Calculated properties

With rev-vdW-DF2, we obtain for As substituting for Ge in PtNi3GeSi3 (space group R3) (1 in 4) (remark: doubtful: it includes the strain energy of another functional's geometry) a ΔE_sub of 0.25 eV.
Calculations on Ge substituting for N (site 1 of 4) in Sc6AlN7 (space group R-3m) (4.76% Ge) with r²SCAN+D3(BJ) (remark: doubtful: the moment doesn't fit the electron count, so bands are partly filled on this k-mesh) yield a theoretical HOMO-LUMO gap of 0.000 eV.
With r2SCAN, we obtain for a neutral Sc vacancy in Sc2IrCo (space group Fm-3m) (32-atom cell) a mean density of states in a window of roughly ±0.4 eV centred on E_F of 0.539 states/eV per atom, a DOS spin polarization near E_F of -37.04 % and a maximum local spin moment of 1.371 Bohr magnetons.
With mBEEF, we obtain for neutral Ga on the As site in Ga3AlP2As2 (space group Cmm2) (32-atom cell, from the pure elements) (remark: doubtful: it includes the strain energy of another functional's geometry) a ΔE_f of 3.00 eV.
Measurements on W (Pm-3n) find a volume of 16.42 Å³/atom (diffraction). With spline MEAM (force field), we obtain for W (space group Pm-3n) an atomic volume of 15.9 Å³/atom.
Calculations on a neutral P vacancy in Sr3Ca3As4P2 (space group P-62m) (36-atom cell, from the pure elements) with PBEsol (remark: doubtful) yield a ΔE_f of 1.95 eV.
Calculations on Pd substituting for Rh in MnRhCoGe (space group F-43m) (1 in 8) with PBEsol yield a mean density of states in a window of roughly ±0.4 eV centred on E_F of 0.443 states/eV per atom, a DOS spin polarization near E_F of 18.80 %, a total spin magnetic moment of the cell of 40.81 Bohr magnetons and a maximum local spin moment of 3.401 Bohr magnetons.
With PBEsol, we obtain for Sc4Ni2GaGe4(110) (space group C2/m) (11.4 Å film) an electron work function of 3.43 eV.
With PBEsol+D3(BJ), we obtain for Cs2I3BrF2 (space group I4mm) (remark: doubtful: it includes the strain energy of another functional's geometry) an enthalpy of mixing ΔH_mix from the P4/mmm end members CsI2F and CsBr2F of -13.03 meV per atom.
Calculations on Mg8Au3Sn2(010) (space group Cmmm) (6.8 Å film) with mBEEF yield a mean density of states in a window of roughly ±0.2 eV centred on E_F of 0.413 states/eV per atom.
With PBEsol, we obtain for the (110) surface of MgZrPtPd (space group F-43m) (6.9 Å film) (remark: doubtful) a mean density of states in a window of roughly ±0.2 eV centred on E_F of 0.683 states/eV per atom.
With HSE06, we obtain for full-Heusler ScPd2Pb(110) (9.3 Å film) (remark: doubtful: it includes the strain energy of another functional's geometry) a surface formation energy of 1.07 J/m².
With HSE06, we obtain for MgRhNiIn(110) (space group F-43m) (4.4 Å film) (remark: doubtful: it includes the strain energy of another functional's geometry) a surface formation energy of 1.31 J/m².
With r2SCAN, we obtain for the (11-20) surface of Y3Bi2S (space group P-3m1) (8.4 Å film) a mean nearest-neighbour distance of 2.896 Å, a z_max − z_min of the slab's atomic positions of 7.177 Å and a shortest interatomic distance of 2.710 Å.
With HSE06, we obtain for Cl substituting for Se (site 2 of 2) in Pb8S3Se4Te (space group P4/mmm) (1 in 8) (remark: doubtful: it includes the strain energy of another functional's geometry) a ΔE_sub of 0.14 eV.
Calculations on the (11-20) surface of La2AsBi (space group R-3m) (8.9 Å film) with r²SCAN+SOC yield a CBM depth below vacuum of 3.28 eV.
With r2SCAN, we obtain for neutral Al on the B site in Ru4Al3B2 (space group P4/mmm) (36-atom cell) a mean outward relaxation of the nearest neighbours around the defect of 0.110 Å and a maximum host-atom displacement of 0.126 Å.
With HSE06, we obtain for a slab model of the (10-10) surface of LuAgSn (about 8 Å thick, with Au for the outermost Ag) a mean density of states in a window of roughly ±0.2 eV centred on E_F of 0.469 states/eV per atom.
With r2SCAN, we obtain for Nb substituting for Ti (8-fold site) in Ti5Ge3 (space group P6_3/mcm) (1 in 20) a ΔE_sub of 0.34 eV.
With PET-MAD-S 1.6 (machine-learned potential), we obtain for Cu substituting for Ir in Mo3Ir (space group Pm-3n) (1 in 8) a ΔE_sub of 1.30 eV.
With HSE03, we obtain for Zr2Co2Au (space group P4/mbm) a mean density of states in a window of roughly ±0.2 eV centred on E_F of 0.697 states/eV per atom.
With HSEsol, we obtain for a slab model of the (100) surface of BaGaAlTe4 (about 8 Å thick (on the ordered crystal's own axes), with S for the outermost Te) an ionisation energy of 5.95 eV.
With PBEsol, we obtain for Al4PAs2Sb (space group I-4) a directional harmonic mean hole mass ⟨1/m_h*⟩⁻¹ of 0.245 m₀.
With SevenNet-l3i5 (machine-learned potential), we obtain for MgCdCu3Ga (space group P63mc) a bulk modulus B_0 of 97 GPa.